bismuth oxide (Bi2O3) in I-43d, cubic; HSE06 with spin-orbit coupling where it matters, at 300 K; density-of-states mass of the electrons in HSE06 8.87 mₑ
MnP-type platinum silicide; r2SCAN; energy of formation -0.69 eV/atom; vs experimental value: formation enthalpy -120 kJ/mol (298.15 K)
CaMnNCl in Pmmn, orthorhombic; r2SCAN; largest atomic moment 3.40 μB; magnetisation 0.00 T; lead of parallel spins over the best other order -628 meV per magnetic atom
ThSb2O7 in Imma, orthorhombic; HSE06; volume 13.6 Å³/atom
SrFe2Si2 in I4/mmm, tetragonal; r2SCAN; density 4.77 g/cm³; energy above competing phases 108 meV/atom; cohesive energy 4.35 eV/atom; states at Fermi level 0.34 per eV per atom
PbTi2SnW2O12 in Pc, monoclinic; r2SCAN; energy of formation -2.46 eV/atom
Heusler LaAu2In; r2SCAN; density 11.52 g/cm³; cohesive energy 4.06 eV/atom; states at Fermi level 0.443 per eV per atom
SiB in P63/mmc; r2SCAN; bulk modulus 157 GPa
K3Bi2ScS6 in P-3m1; r²SCAN+rVV10; energy of formation -1.30 eV/atom
GeB2Te in I-42d; DD-r²SCANH with spin-orbit coupling; excess of the least direct gap over the band gap by DD-r2SCANH 0.04 eV
CaPr3Zn2 in P4/mmm, tetragonal; r2SCAN; volume 30.2 Å³/atom
Al3AsSe3 in R3m, rhombohedral; r2SCAN; electronic permittivity by r2SCAN 6.54
lead antimonate (Pb2Sb2O7) in P3121, trigonal; r2SCAN; net moment 0.00 μB/atom
hafnium oxide (HfO2) in Pbca, orthorhombic; r2SCAN; Debye mean of the sound speeds 3.61 km/s; highest sound speed in any direction 6.54 km/s; lowest sound speed in any direction 2.82 km/s; acoustic impedance of a polycrystal 60.9 MRayl; least lattice thermal conductivity at 300 K by Cahill's model 1.15 W/(m K)
NdSe2 in P21/c; r²SCAN+rVV10; density 6.76 g/cm³; energy above competing phases -3 meV/atom
calcium metaborate (CaB2O4) in P21, monoclinic; r2SCAN; highest vibration at Γ, without the longitudinal shift 1158 cm⁻¹; share of the strongest infrared line between 770 and 1250 cm⁻¹ in the strength of all 9 %; strength of the strongest infrared line between 770 and 1250 cm⁻¹ 643 km/mol per formula unit; strength per volume of all the infrared lines between 770 and 1250 cm⁻¹ 67.05 km/mol per Å³; strongest infrared line between 770 and 1250 cm⁻¹ 860 cm⁻¹